Computed values

Cu1 Hg2 In1 Se4 (I4̄), -0.5% biaxial strain parallel to (001) by DFT (r2SCAN) => cell volume per atom 26.9 A^3/atom
B2 N1 P1 (R3m) by SevenNet-l3i5 (machine-learned potential) (remark: doubtful: it relaxed to a cell whose proportions differ from the given one's by over 8%) => cell volume per atom 8.1 A^3/atom
Be1 Li2 Si1 (F4̄3m) by DFT (r2SCAN) => cell volume per atom 11.7 A^3/atom
211 MAX phase vanadium aluminium carbide by hybrid DFT (HSE06) => cell volume per atom 11.6 A^3/atom
Ag3 Au1 La2 (Pmm2) by DFT (r2SCAN) => cell volume per atom 24.7 A^3/atom
zincblende beryllium selenide by DFT (r2SCAN) => cell volume per atom 17.2 A^3/atom
Fe1 Ta5 (Cmmm) by SCAN+rVV10 => cell volume per atom 16.2 A^3/atom
Al4NAs2Sb (I-42m), at 0.5 GPa by DFT (r2SCAN) => cell volume per atom 20.0 A^3/atom
Al1 Pt2 Si2 (C2/m) by HSE12 => cell volume per atom 15.9 A^3/atom
Au1 Ga1 Ni2 (P4/mmm) by HSE12s => cell volume per atom 12.9 A^3/atom
Cu2 Li1 S4 V1 (P4̄2m) by DFT (r2SCAN) => cell volume per atom 21.3 A^3/atom
Ga2 Mg2 Sr1 Zn2 (R3̄m) by DFT (r2SCAN) => cell volume per atom 21.2 A^3/atom
Be1 Cd2 Se3 (P3m1) by DFT (PBEsol) => cell volume per atom 24.2 A^3/atom
Cu1 Pd7 (Fm3̄m) by DFT (PBEsol) => cell volume per atom 14.2 A^3/atom
YScSb (P4/nmm) by DFT (r2SCAN) => cell volume per atom 25.6 A^3/atom
K4H4TeS3 (P1) by DFT (r2SCAN) => cell volume per atom 23.5 A^3/atom
Al1 Ru4 Ti5 (P4/mmm) by hybrid DFT (HSE06) => cell volume per atom 14.5 A^3/atom
Ni2 Si2 Ta1 Ti1 (Amm2) by hybrid DFT (HSE06) => cell volume per atom 13.5 A^3/atom
Nb1 Ni2 O7 P1 (Cm) by DFT (r2SCAN) (remark: not the ground state) => cell volume per atom 11.8 A^3/atom
sodium auride (NaAu) (Fm3̄m) by hybrid DFT (HSE06) => cell volume per atom 27.5 A^3/atom
HfZrCS (P-6m2) by rSCAN => cell volume per atom 15.1 A^3/atom
ordered SnS₀.₅Se₁.₅ (Pm) by rVV10 => cell volume per atom 26.2 A^3/atom
L10 NiFe (P4/mmm), -3% uniaxial strain along [100] by EAM (force field) => cell volume per atom 10.2 A^3/atom [expt.: unstrained NiFe (P4/mmm): volume 11.49 Å³/atom (diffraction)]
Sr2HgO3 (R-3m) by DFT (r2SCAN) => cell volume per atom 19.1 A^3/atom